[GW (G0W0@r2SCAN)] Cs2 Ge1 Se4 Sn1 Sr1 [Cm]: calculated E_g (direct) = 1.928 eV
[HSE06+D3(BJ)] C8H6BrN3O2 [P-1], +2.4% biaxial strain in the (001) plane: calculated E_g (direct) = 3.996 eV
[PBEsol] K3 P2 Rb1 Zn1 [R3m]: harmonic average of the effective mass of holes over crystal directions = 2.031 m_0
[HSE06] Nb1 Ta1 Te8 V1 W1 [Cm], (100) biaxial strain, ε_∥ = +4.5%, ε_⊥ = 0: magnetic moment per atom = 0.23 μB/atom
[optB86b-vdW] Pt2 Si1 [Fm3̄m]: lowest q = 0 optical phonon frequency ν_opt (minus sign if imaginary) = 157.7 cm^-1
[rVV10] MnTaSe3 [P21/m], at 2 GPa: V/N = 20.4 Å^3/atom
[OFR2] B2 CoGa, biaxially strained by -0.75% in the (111) plane: V/N = 11.2 Å^3/atom [measured: unstrained CoGa (Pm-3m): volume 11.92 Å³/atom (diffraction)]
[HSE06@PBE] F3 Ga1 H3 N1 [Aem2], biaxially strained by +1.5% in the (010) plane: calculated band gap = 7.49 eV
[PBEsol+DMFT] Cu2 Na1 S4 V1 [P4̄2m], uniaxially strained by -1.2% along [110]: largest long-lived d-shell local moment in the paramagnetic state = 0.058 μB, max. d-shell μ_inst = 1.702 μB
[HSE06] Mo4 Nb3 W1 [P4/mmm]: incompressibility = 253 GPa
[optPBE-vdW] Ba1 O6 Rh1 S1 [P312]: calculated band gap = 0.00 eV
[r2SCAN+D3(BJ)] ordered In₀.₇₅Ga₀.₂₅Se [R3m]: E_f = -0.65 eV per atom
[r2SCAN] Fe6CGe2 [P-62m] (remark: without LO-TO splitting): highest phonon wavenumber at q = 0 (without LO–TO splitting) = 437 cm^-1
[HSEsol] Mn5FePt2Ni8 [P-1]: calculated band gap = 0.00 eV
[HISS] Pd2AuTe6 [P-31m], P-31m order with 67% unlike pairs: N(E) within ~0.4 eV of E_F = 0.410 states/eV per atom
[SOGGA11] Mn1 Ni2 P1 [P4/mmm]: N(E) within ~0.4 eV of E_F = 0.755 states/eV per atom, max. atomic spin moment m_s = 2.738 μB
[SevenNet-l3i5 (machine-learned potential)] Pd4 W1 [I4/m]: elastic stiffness c44 = 72.28 GPa, Poisson's ratio (Voigt–Reuss–Hill average) = 0.374, isotropic aggregate V_P = 4.532 km s⁻¹, polycrystalline transverse sound velocity = 2.030 km s⁻¹, Θ_D (elastic) = 275.3 K
[PET-OMat-S (machine-learned potential)] C1 Mo3 N5 Ti3 [P3m1]: V/N = 10.0 Å^3/atom
[r2SCAN] Ir1 K1 Se2 [R3̄m], same cell size and shape as KIrS₂: elastic stiffness c13 = 86.67 GPa, elastic stiffness c33 = 116.5 GPa, elastic stiffness c44 = 59.87 GPa, Poisson's ratio (Voigt–Reuss–Hill average) = 0.323, isotropic aggregate V_P = 4.672 km s⁻¹, polycrystalline transverse sound velocity = 2.390 km s⁻¹
[LDA] Au1 Pd1 Sc2 [P4/mmm]: N(E) within ~0.4 eV of E_F = 0.806 states/eV per atom
[PBEsol] Hf2 Mg1 N1 [C2/m] (remark: doubtful: it relaxed to a cell whose proportions differ from the given one's by over 8%): E_f = -0.97 eV per atom
[r2SCAN+SOC] Mo1 Os3 [Pmmn], biaxially strained by -0.75% in the (100) plane: N(E) within ~0.2 eV of E_F = 0.765 states/eV per atom, E(ε) − E(0) = 3.908 meV per atom, mean in-plane stress (negative in compression) = -5.957 GPa
[PET-OMat-S (machine-learned potential)] MgTa2O6 [P42/mnm], +3% uniaxial strain along [110], other dimensions held: E(ε) − E(0) = 11.40 meV per atom, uniaxial stress (+ tensile, − compressive) = 9.965 GPa
[PET-OMat-S (machine-learned potential)] V1 Zr8 [I4/mmm], biaxially strained by -3% in the (001) plane: V/N = 21.9 Å^3/atom